With DFT (PBE), we obtain for cubic perovskite TiSrO₃ (+1% [001] uniaxial strain) (remark: without LO-TO splitting) a highest phonon wavenumber at q = 0 (without LO–TO splitting) of 509 cm^-1. In the lab, unstrained TiSrO3 (cubic perovskite, Pm-3m) shows a highest zone-centre phonon of 546 cm⁻¹ (earlier experimental reports).
Calculations on TaNbAs2 [Imm2] with DFT (r2SCAN) (remark: without LO-TO splitting) yield a highest phonon wavenumber at q = 0 (without LO–TO splitting) of 265 cm^-1.
With r2SCAN+D3(BJ), we obtain for Se [P3₁21, no. 152] (remark: doubtful: it relaxed to a cell whose proportions differ from the given one's by over 8%; without LO-TO splitting) a highest phonon wavenumber at q = 0 (without LO–TO splitting) of 234 cm^-1. Experimentally, Se (P3121) has a highest zone-centre phonon of 29.5 meV (trigonal, A1 mode, Raman).
Calculations on CuCo [P6̄m2, no. 187] with PET-OMat-S (machine-learned potential) (remark: without LO-TO splitting) yield a highest phonon wavenumber at q = 0 (without LO–TO splitting) of 262 cm^-1.
Calculations on Cu₃Co₇ [Amm2, no. 38] with PET-OMat-S (machine-learned potential) (remark: without LO-TO splitting) yield a highest phonon wavenumber at q = 0 (without LO–TO splitting) of 279 cm^-1.
Calculations on AlYB₂N₄ [Pm, no. 6] with DFT (PBE) (remark: without LO-TO splitting) yield a highest phonon wavenumber at q = 0 (without LO–TO splitting) of 1188 cm^-1.
Calculations on TlCu3O2 [R-3m] with DFT (PBEsol) (remark: without LO-TO splitting) yield a highest phonon wavenumber at q = 0 (without LO–TO splitting) of 638 cm^-1.
Calculations on Li₆O₂ClBr [P4/mmm, no. 123] with DFT (r2SCAN) (remark: without LO-TO splitting) yield a highest phonon wavenumber at q = 0 (without LO–TO splitting) of 571 cm^-1.
With PET-OMat-S (machine-learned potential), we obtain for anatase TiO₂ [I4₁/amd, no. 141] (remark: without LO-TO splitting) a highest phonon wavenumber at q = 0 (without LO–TO splitting) of 606 cm^-1. When it is measured, the highest zone-centre phonon is 639 cm⁻¹ (anatase, powder, Raman).
Calculations on GaLiCs₂I₆ [P4/mmm, no. 123] with SevenNet-l3i5 (machine-learned potential) (remark: without LO-TO splitting) yield a highest phonon wavenumber at q = 0 (without LO–TO splitting) of 155 cm^-1.
With Stillinger-Weber (force field), we obtain for Zn₂Hg₃S₃Se₂ [R3m, no. 160] (remark: without LO-TO splitting) a highest phonon wavenumber at q = 0 (without LO–TO splitting) of 407 cm^-1.
With PET-OMAD-S (machine-learned potential), we obtain for SnPbAu₂Te₄ [I4̄, no. 82] (remark: without LO-TO splitting) a highest phonon wavenumber at q = 0 (without LO–TO splitting) of 155 cm^-1.